Calculated properties

We ran r2SCAN on ordered Sc0.625Al0.375N (space group R-3m, No. 166) and found that its mean electron effective mass is 0.36 electron masses.
When CoSe (cobalt selenide) (space group P63/mmc, No. 194) (at 6 GPa) is calculated with PBE, the lowest optical phonon at the zone centre (negative if imaginary) is 109.1 cm⁻¹.
As measured, HgS (F-43m) has a volume of 25.05 Å³/atom (diffraction). We ran LDA on β-HgS (space group F-43m) and found that its volume is 24.8 Å³ per atom.
We ran PBE on intermetallic CoCu3Al8 (space group C2, No. 5) (biaxially strained by +0.5% in the (001) plane) and found that its density of states within about 0.4 eV of the Fermi level is 0.397 states/eV per atom.
When HfN (hafnium nitride) (space group P63/mmc, No. 194) (initial structure: NiAs type) is calculated with WC (remark: doubtful), the mean Fermi velocity is 5.521 10⁵ m/s.
When a sheet of ZrHf3S8 (on the lattice of ZrPb3S8) is calculated with PBE, the electron affinity is 5.06 eV.
When PbHg3Zn2S6 (lead mercury zinc sulfide) (space group P3m1, No. 156) is calculated with PBEsol (remark: doubtful: it includes the strain energy of another functional's geometry), the formation energy is -0.36 eV per atom.
We ran revPBE+D3(BJ) on SrPBr (space group I4mm, No. 107) and found that its density of states within about 0.2 eV of the Fermi level is 0.146 states/eV per atom.
When WIn2B2 (tungsten indium boride) (space group Imm2, No. 44) (+3.38% shear, axes [100] and [010]) is calculated with PET-OMat-S (machine-learned potential), the energy relative to the unstrained cell is 0.987 meV/atom and the shear stress is 0.662 GPa.
We ran LDA on SnPtS4 (tin platinum sulfide) (space group P3m1, No. 156) and found that its calculated band gap is 0.55 eV.
When Nb3Zr2N5 (niobium zirconium nitride) (space group R-3m, No. 166) is calculated with WC (remark: doubtful: it includes the strain energy of another functional's geometry), the formation energy is -1.69 eV per atom.
When intermetallic MnFe2Co (space group Cmmm, No. 65) (biaxially strained by +1.5% in the (100) plane) is calculated with PET-OMat-S (machine-learned potential), the energy relative to the unstrained cell is 3.498 meV/atom and the mean in-plane stress, positive in tension is 3.331 GPa.
We ran r2SCAN on RuWN2 (space group R-3m) and found that its density of states within about 0.2 eV of the Fermi level is 0.622 states/eV per atom and its mean Fermi velocity is 5.279 10⁵ m/s.
Measurements on MgSiP2 (chalcopyrite, I-42d) find a density of 2.296 g/cm³ (X-ray). We ran PBE on MgSiP2 (space group Pna21, No. 33) and found that its lattice constant a is 6.613 Å, its lattice constant b is 8.083 Å, its lattice constant c is 6.379 Å, its density is 2.227 g/cm³ and its mean distance to the nearest neighbour is 2.327 Å.
When TaNbS2Se2 (space group P3m1, No. 156) is calculated with PBE+D3(BJ), the volume is 20.1 Å³ per atom.
When In2GaAlO6 (indium gallium aluminum oxide) (space group R3, No. 146) (biaxially strained by +1% in the (11-20) plane) is calculated with PBEsol, the lattice constant c is 14.19 Å, the density is 6.378 g/cm³, the mean distance to the nearest neighbour is 1.967 Å, the shortest distance from O to its first shell of neighbours is 1.898 Å, the longest distance from O to its first shell of neighbours is 2.315 Å and the strain normal to the (11-20) plane is -0.844 %.
When Al5InSb4As2 (space group Cm, No. 8) is calculated with PET-OMat-S (machine-learned potential), the formation energy is -0.21 eV per atom.
When a free-standing 2D crystal of SnSSe is calculated with PET-MAD-S 1.6+D3(BJ) (machine-learned potential), the mean in-plane Young's modulus of the sheet is 62.76 N/m.
When BaZr3O6 (barium zirconium oxide) (space group P4/mmm, No. 123) is calculated with PBE, the density of states within about 0.2 eV of the Fermi level is 0.532 states/eV per atom.
When Zr2Nb4C3N3 (space group P3m1, No. 156) (biaxially strained by -2.4% in the (10-10) plane) is calculated with PBE, the density of states within about 0.4 eV of the Fermi level is 0.276 states/eV per atom, the energy relative to the unstrained cell is 26.56 meV/atom and the mean in-plane stress, positive in tension is -15.72 GPa.
When GaLuO3 (gallium lutetium oxide) (space group R-3, No. 148) is calculated with PBE, the formation energy is -2.69 eV per atom.
We ran PBEsol on intermetallic TaMoCo6 (space group P-6m2, No. 187) and found that its volume is 11.3 Å³ per atom.
When a free-standing 2D crystal of PbCl2 (lead chloride) is calculated with PBEsol, the electron affinity is 4.27 eV.
We ran PET-OMat-S (machine-learned potential) on Co4HfVSi4 (cobalt hafnium vanadium silicide) (space group Cmmm, No. 65) and found that its bulk modulus is 183 GPa.
When Heusler MnCo2Sb is calculated with PBEsol, the net magnetic moment is 1.47 μB per atom.
We ran HSE06 on ordered Cd0.75Hg0.25S (space group Cm, No. 8) and found that its calculated band gap is 1.46 eV.
Measurements on GaAs (F-43m) find a volume of 22.59 Å³/atom (diffraction). We ran r2SCAN on wurtzite GaAs (space group P63mc, No. 186) and found that its volume is 22.9 Å³ per atom.
When Ta2WMoC4 (tantalum tungsten molybdenum carbide) (space group Amm2, No. 38) (biaxially strained by -1.5% in the (010) plane) is calculated with r2SCAN+SOC, the density of states within about 0.2 eV of the Fermi level is 0.599 states/eV per atom.
We ran revPBE on CsSnClI2 (space group Pmmm, No. 47) and found that its calculated smallest direct gap is 1.956 eV.
When Mn6SiSnC2 (space group P4/mmm, No. 123) is calculated with SevenNet-0 (machine-learned potential), the lowest optical phonon at the zone centre (negative if imaginary) is -115.3 cm⁻¹.
When marcasite FeTe2 (space group Pnnm, No. 58) ([010] axis strained by -3%, remaining dimensions unchanged) is calculated with PBE, the lowest optical phonon at the zone centre (negative if imaginary) is 112.8 cm⁻¹.
When HgInAlTe4 (space group I-4) is calculated with PBEsol, the lattice constant a is 6.120 Å, the lattice constant c is 12.22 Å, the density is 6.189 g/cm³, the mean distance to the nearest neighbour is 2.688 Å, the shortest distance from Te to its first shell of neighbours is 2.636 Å and the longest distance from Te to its first shell of neighbours is 2.827 Å.